(1 1 0)-oriented half-Heusler ScNiSb surface, d_slab = 14.9 Å
functional: LDA
remark: doubtful: the gap is so narrow that the bands may be crossed or inverted
calculated bandgap: 0.13 eV
experiment: bulk ScNiSb (F-43m): band gap 0.38 eV (Arrhenius fit of resistivity)

rutile (TiO2), neutral missing O atom (v_O), 24-site supercell
functional: HSEsol
calculated max. energy gap near EF: 3.429 eV
calculated ε(lowest unoccupied) − ε(highest occupied): 0.000 eV
experiment: undoped TiO2 (rutile, P42/mnm): band gap 3.0 eV (direct)

MgZnSnGeO6 (R3)
functional: HSE06@PBE
calculated max. energy gap near EF: 4.198 eV
calculated ε(lowest unoccupied) − ε(highest occupied): 4.198 eV

TaMoS4 (P-6m2), neutral Ta vacancy, 24-atom cell, from the pure elements
functional: r2SCAN+rVV10
remark: doubtful: it includes the strain energy of another functional's geometry
energy of formation: 5.64 eV

α-cristobalite SiO2 (P43212), (100) surface, 5.0 Å film
functional: HSE06@PBE
E_vac − E_VBM: 9.93 eV
experiment: SiO2 (amorphous): ionisation energy 9.4 eV

ReCoB, (100) film, about 8 Å thick, with Au for the outermost Co
functional: PBE
calculated bandgap: 0.00 eV

ordered Zr0.5Ti0.5Si2 (P21/m)
functional: optB88-vdW
remark: doubtful: it includes the strain energy of another functional's geometry
formation energy per atom: -0.52 eV per atom

YInScAlO6 (R3)
functional: r2SCAN
electron band mass: 0.47 m_e

CdSiN2 (R3m), (11-20) surface, 7.9 Å film
functional: PBE
E_vac − E_CBM: 4.64 eV

Ga3PBi2 (Imm2)
functional: PET-OMAD-S (machine-learned potential)
average volume per atom: 27.1 Å³ per atom

wurtzite ZnSe
functional: HSE06@PBE
calculated direct band gap: 2.431 eV
experiment: band gap 2.8 eV (wurtzite, 300 K, direct)

In2Ga6As6BiP (Imm2)
functional: PBEsol
ΔH_mix relative to InGa3As3Bi (Amm2) and InGa3As3P (Amm2): 7.878 meV atom⁻¹

(0 1 0)-oriented ordered Mg0.5Zn0.5O surface (C2/m), d_slab = 6.1 Å
functional: SevenNet-0 (machine-learned potential)
γ_surf: 1.71 J/m2

ordered Sn0.25Ge0.25Si0.5O2 (P1)
functional: PBE
electron band mass: 0.68 m_e

(1 1 0)-oriented CaBrCl surface (P2/m), d_slab = 14.2 Å
functional: r2SCAN
γ_surf: 0.32 J/m2

SnP2O7 (P-1), O-site As (As_O) (site 5 of 7), 1 of 28 replaced
functional: PBE
calculated max. energy gap near EF: 1.222 eV
calculated ε(lowest unoccupied) − ε(highest occupied): 1.222 eV

CoAl (R-3m), neutral antisite Co on the Al sublattice (Co_Al), 32-atom simulation cell, Co-rich chemical potentials
functional: PBEsol
energy of formation: 0.08 eV

PtCuAl3 (P-3m1), neutral missing Cu atom (v_Cu), 30-atom host supercell, chemical potentials taken from the elemental phases
functional: SevenNet-0 (machine-learned potential)
energy of formation: 0.58 eV

HfZrC2 (R-3m), (10-10) surface, 4.7 Å film
functional: PBEsol
vacuum work function: 3.91 eV

GeSi3 (R3m), (11-20) surface, 9.7 Å film, hydrogen-capped
functional: PBEsol
E_vac − E_VBM: 4.57 eV

NaLiNb2O6 (R3), neutral Li-on-Nb antisite (site 1 of 2), 40-atom cell
functional: AM05
total magnetic moment per cell: 3.998 μ_B
largest atomic spin magnetic moment: 0.650 μ_B

LaScGe2Si2 (P2)
functional: PBEsol
density of electronic states g(E) within roughly 0.4 eV on either side of the Fermi level: 0.459 states/eV per atom

PtPdGeSi (Pmn21)
functional: optB86b-vdW
remark: doubtful: it includes the strain energy of another functional's geometry
formation energy per atom: -0.54 eV per atom

(0 0 1)-oriented MgO surface, d_slab = 12.8 Å
functional: rigid-ion Morse (force field)
γ_surf: 1.11 J/m2
experiment: surface energy 1.2 J/m² ((001) face, extrapolated to 0 K)

(1 1 0)-oriented beta-ZrSi surface (Cmcm), d_slab = 10.5 Å
functional: PBEsol
mean NN distance: 2.556 Å
separation of the film's two opposite outermost atomic planes: 8.972 Å
minimum atomic pair distance r_min: 2.423 Å

CsCl-type LiHg (Pm-3m)
functional: r2SCAN+SOC
density of electronic states g(E) within roughly 0.2 eV on either side of the Fermi level: 0.289 states/eV per atom
mean magnitude of the group velocity on the Fermi surface: 12.14 10⁵ m/s

BaGe3 (P63/mmc)
functional: LDA (VWN)
calculated bandgap: 0.00 eV
experiment: band gap 0 eV (a metal, no gap)

(1 1 0)-oriented Sc2PtZn surface (Fm-3m), d_slab = 6.9 Å
functional: PBE
calculated bandgap: 0.00 eV

ZrGe2Si3N8 (R-3m)
functional: r2SCAN
remark: doubtful: it includes the strain energy of another functional's geometry
ΔH_mix relative to Ge3Si3N8 (R-3m) and Zr3Si3N8 (R-3m): 89.17 meV atom⁻¹

Sb2AsClBr2 (Pmn21), atomically thin sheet, number of layers: 1
functional: HSE06@PBE
remark: doubtful: the cell's symmetry or starting geometry may have kept it from a lower structure
E_vac − E_CBM: 4.26 eV

ordered W0.75Mo0.25Se1.25S0.25Te0.5 (Pm)
functional: GW (G0W0@PBE)
calculated bandgap: 1.06 eV

BiVP2Br2 (Pm)
functional: HSEsol
largest atomic spin magnetic moment: 1.271 μ_B